Formation energy: theory against experiment

BiSCl (Pnma): experiment: -207.5 kJ/mol, or -0.7169 eV/atom (formation enthalpy, powder, 298 K, decomposition pressure measurements); -208 kJ/mol, or -0.717 eV per atom (formation enthalpy, give or take 0.023, at 298 K, from decomposition pressures) | calculated: r²SCAN+rVV10 -0.822 eV/atom; PBE -0.68 eV/atom; optB86b-vdW -0.768 eV/atom; r2SCAN -0.779 eV/atom
monoclinic CuF2 (P21/c): experiment: -542.7 kJ/mol, or -1.875 eV/atom (formation enthalpy, 298 K) | calculated: LDA -1.643 eV/atom; PBE0 -1.866 eV/atom; PBE -1.512 eV/atom; r2SCAN -1.833 eV/atom; HSE06 -1.857 eV/atom
UN (Fm-3m): experiment: -68.5 kcal/mol, or -1.49 eV/atom (formation enthalpy, rock-salt (B1), 298 K); -290.8 kJ/mol, or -1.507 eV/atom (formation enthalpy, 298.15 K, National Bureau of Standards selected thermochemical value); -290 kJ/mol, or -1.503 eV/atom (formation enthalpy, 298 K, recommended weighted average, calorimetry); -70.7 kcal/mol, or -1.533 eV/atom (formation enthalpy, NaCl type, 298 K) | calculated: rVV10 -1.501 eV/atom; LDA -1.469 eV/atom; PBEsol -1.341 eV/atom; HSE06 -1.665 eV/atom; r2SCAN -1.553 eV/atom
pyrophanite (MnTiO3): experiment: -1359 kJ/mol, or -2.817 eV/atom (formation enthalpy, 298 K, Kubaschewski's thermochemical tables); -1355.6 kJ/mol, or -2.81 eV/atom (formation enthalpy, 298 K); -1350.7 kJ/mol, or -2.7998 eV/atom (formation enthalpy, pyrophanite, 298 K); -1358.5 kJ/mol, or -2.8161 eV/atom (formation enthalpy, 298 K) | calculated: HSE06 -2.75 eV/atom; PBE0 -2.769 eV/atom; vdW-DF-cx -2.53 eV/atom; PBEsol -2.453 eV/atom; r2SCAN -2.827 eV/atom
PuOCl (P4/nmm): experiment: -930.9 kJ/mol, or -3.216 eV/atom (formation enthalpy, 298.15 K, NEA critical review); -222.8 kcal/mol, or -3.221 eV/atom (formation enthalpy, 298 K); -222.7 kcal/mol, or -3.219 eV/atom (formation enthalpy, 298 K); -223.6 kcal/mol, or -3.232 eV/atom (formation enthalpy, tetragonal) | calculated: r2SCAN -3.134 eV/atom; r²SCAN+U -3.19 eV/atom
Cd(OH)2 (P-3m1): experiment: -560.7 kJ/mol, or -1.162 eV/atom (formation enthalpy, 298 K, precipitate); -561 kJ/mol, or -1.16 eV/atom (formation enthalpy, hexagonal, 298 K); -563 kJ/mol, or -1.17 eV/atom (formation enthalpy, trigonal) | calculated: r²SCAN+D3 -1.176 eV/atom; r2SCAN -1.156 eV/atom; LDA -1.26 eV/atom; rev-vdW-DF2 -1.106 eV/atom; PBE+D3(BJ) -1.074 eV/atom
YNiAl3 (Pnma): experiment: -299 kJ/mol, or -0.6198 eV/atom (formation enthalpy, high-temperature direct synthesis calorimetry) | calculated: PBEsol -0.616 eV/atom; MACE-MPA-0 (machine-learned potential) -0.606 eV/atom; r2SCAN -0.63 eV/atom; PBE -0.602 eV/atom; PET-OMat-S (machine-learned potential) -0.604 eV/atom
MoO3 (Pnma): experiment: -756 kJ/mol, or -1.96 eV/atom (formation enthalpy, 298 K); -180 kcal/mol, or -1.95 eV/atom (formation enthalpy) | calculated: HSE06 -1.853 eV/atom; r2SCAN -2.067 eV/atom